First-principles data

Crystal & Space group & System & Theory & Remark & Calculated band gap [eV] & expt. \\
\hline
Ba3Si2GeO9 & R-3m & - & GW (G₀W₀@r2SCAN) & - & 5.77 & - \\
tetragonal Cs₂SnBr₄I₂(100) surface & I4/mmm & 4.0 Å slab & HISS & - & 2.98 & Cs2SnBr4I2 (alloy, Fm-3m): optical gap 1.63 eV (film, UV-vis-NIR absorption edge) \\
Ba2AuSb & Fm-3m & (110) surface, 8.6 Å film & HISS & - & 0.81 & - \\
monoclinic ZnCdV₂O₇ & C2 & - & B3LYP & - & 4.13 & - \\
rhombohedral FeCoNi₃(11-20) surface & R3m & 6.1 Å slab & DFT (r2SCAN) & - & 0.00 & - \\
trigonal SrRhO₆I(11-20) surface & P312 & 5.2 Å slab & hybrid DFT (HSE06) & - & 2.56 & - \\
cubic TiIrCoSi & F-43m & - & HSE12s & not the ground state & 1.21 & - \\
BaPtBi3 & Pmn21 & - & DFT (r2SCAN) & - & 0.00 & - \\
TaW2MoN4 & P-6m2 & (11-20) surface, 5.7 Å film & DFT-PBEsol & - & 0.00 & - \\
tetragonal Fe₇Si(100) surface & I4/mmm & 9.8 Å slab & hybrid DFT (HSE06) & - & 0.00 & - \\
PtSnTe & Pca21 & - & HSEsol & - & 0.16 & - \\
CuAuO2 & P63/mmc & (10-10) surface, 7.7 Å film & hybrid DFT (HSE06) & - & 0.00 & - \\